{"formula": "Sr3BiN", "sg": "Pm-3m", "xc": "r2SCAN shifted to the HSE06 gap with spin–orbit coupling", "direct absorption coefficient at 589 nm [per μm]": 15, "maximum theoretical PV efficiency for a 0.5-micrometer-thick absorber (direct absorption only) [%]": 22.7}
{"formula": "ZrAgZn₂ intermetallic", "sg": "Cmcm", "xc": "r2SCAN", "average Zr Bader charge [e]": 1.50, "average Ag Bader charge [e]": -0.93, "average Zn Bader charge [e]": -0.28}
{"formula": "As1 Sc4 Te3", "sg": "Cmmm", "xc": "r2SCAN", "second-order elastic constant C44 [GPa]": 29.6, "second-order elastic constant C55 [GPa]": 68.5, "second-order elastic constant C66 [GPa]": 31.1}
{"formula": "americium tantalum oxide (Am₅Ta₂O₁₂)", "sg": "C2/m", "xc": "r2SCAN", "electronic DOS at the Fermi energy [per eV per atom]": 0.38}
{"formula": "InSn3", "sg": "P21/m", "xc": "r2SCAN", "width of the hyperbolic frequency range [eV]": 0.00, "⟨ε_2^inter⟩ (800–2500 nm)": 86}
{"formula": "niobium vanadium sulfide (NbVS₅)", "sg": "P2₁/m", "xc": "r2SCAN+rVV10", "bulk modulus B_0 [GPa]": 40}
{"formula": "Ca₂PdAu intermetallic", "sg": "Fm3̄m", "xc": "r2SCAN", "bulk modulus B_0 [GPa]": 57}
{"formula": "As1 Bi2 Sb1", "sg": "R3̄m", "xc": "r2SCAN+rVV10", "average Bi Bader charge [e]": 0.50, "average Sb Bader charge [e]": -0.37, "average As Bader charge [e]": -0.63}
{"formula": "La₂MnRu₂ intermetallic", "sg": "Immm", "xc": "r2SCAN", "ρλ along the worst axis [×10⁻¹⁶ Ω m²]": 22.8}
{"formula": "barium zinc niobium oxide (Ba₄ZnNb₃O₁₂)", "sg": "Im3̄m", "xc": "r2SCAN", "reflectance (λ = 450 nm) [%]": 16, "reflectance (λ = 550 nm) [%]": 14, "reflectance (λ = 633 nm) [%]": 12, "reflectance (λ = 650 nm) [%]": 11}
{"formula": "Ca₅Al₅Sn intermetallic", "sg": "P6̄m2", "xc": "r2SCAN", "remark": "metallic, and in good metals electrons carry most of the heat", "Pugh's ductility index (B/G)": 1.65, "longitudinal speed of sound [km s⁻¹]": 5.51, "S-wave velocity V_S [km s⁻¹]": 3.19, "average sound speed v_avg [km s⁻¹]": 3.54, "θ_D [K]": 359, "amorphous limit of the lattice thermal conductivity [W/mK]": 0.77}
{"formula": "Ba2 Ge2 Se5", "sg": "Pnma", "xc": "r2SCAN+rVV10", "Pugh's ductility index (B/G)": 1.77, "longitudinal speed of sound [km s⁻¹]": 3.17, "S-wave velocity V_S [km s⁻¹]": 1.80, "average sound speed v_avg [km s⁻¹]": 2.00, "θ_D [K]": 193, "amorphous limit of the lattice thermal conductivity [W/mK]": 0.40}
{"formula": "B2 YCd", "sg": "Pm-3m", "lab value": "volume 25.72 Å³/atom (diffraction)", "xc": "r2SCAN", "V/N [Å3/atom]": 26.1}
{"formula": "Mg₅Cu intermetallic", "sg": "C2/m", "xc": "r2SCAN", "electronic DOS at the Fermi energy [per eV per atom]": 0.34}
{"formula": "K₂MnO₄ (potassium manganate)", "sg": "Pnma", "lab value": "volume 16.65 Å³/atom (diffraction)", "xc": "r2SCAN+U", "V/N [Å3/atom]": 16.3}
{"formula": "calcium cobalt iridium arsenide (CaCoIrAs₂)", "sg": "I4̄m2", "xc": "r2SCAN", "Co–As nearest-neighbor distance [Å]": 2.41, "Ir–As nearest-neighbor distance [Å]": 2.41, "Ca–As nearest-neighbor distance [Å]": 3.21}